thorium boride (ThB6) (space group No. 221), -1.6% equibiaxial strain in (001)
functional: DFT-PBEsol
average volume per atom: 9 Å³ per atom
experiment: unstrained ThB6 (Pm-3m): volume = 9.94 Å³/atom (diffraction)

AlAs2Ga3Sb2 (space group No. 160)
functional: DFT-PBE
average volume per atom: 27 Å³ per atom

Co-Ag-Al compound CoAgAl2 (space group No. 123), at 6 GPa
functional: DFT-PBE
average volume per atom: 14 Å³ per atom

SiC (space group P-6m2), started as P-6m2
functional: rev-vdW-DF2
average volume per atom: 14 Å³ per atom
experiment: SiC (R3m): volume = 10.33 Å³/atom (diffraction)

half-Heusler NiSnZr (space group No. 216), -1% equibiaxial strain in (001)
functional: PET-MAD-S 1.6 (machine-learned potential)
average volume per atom: 19 Å³ per atom
experiment: unstrained NiSnZr (F-43m): volume = 18.91 Å³/atom (diffraction)

hafnium tungsten nitride (HfWN2) (space group No. 164)
functional: SevenNet-l3i5 (machine-learned potential)
average volume per atom: 11 Å³ per atom

SiGa (space group I-4m2)
functional: PET-OMAD-S (machine-learned potential)
average volume per atom: 17 Å³ per atom

lead mercury zinc telluride (PbHg2ZnTe4) (space group No. 1)
functional: MACE-MPA-0 (machine-learned potential)
average volume per atom: 35 Å³ per atom